DFT results

According to HSE06@PBE, the (110) surface of Na2HF (space group P4/mmm) (9.4 Å film) has a computed smallest direct gap of 4.704 eV.
At the PBEsol level, the (001) surface plane of Si-II (16.5 Å film) shows a surface energy of 1.18 J/m2. In experiments on Si (Fd-3m), the surface energy is 1.24 J/m².
At the rSCAN level, Pt shows a volume of 15.3 Å³/atom. In experiments on it, the volume is 15.08 Å³/atom (diffraction).
According to PBE+D3, a two-dimensional structure of BiSbI₆ (space group R3) (2 layers) has a computed band gap of 2.21 eV.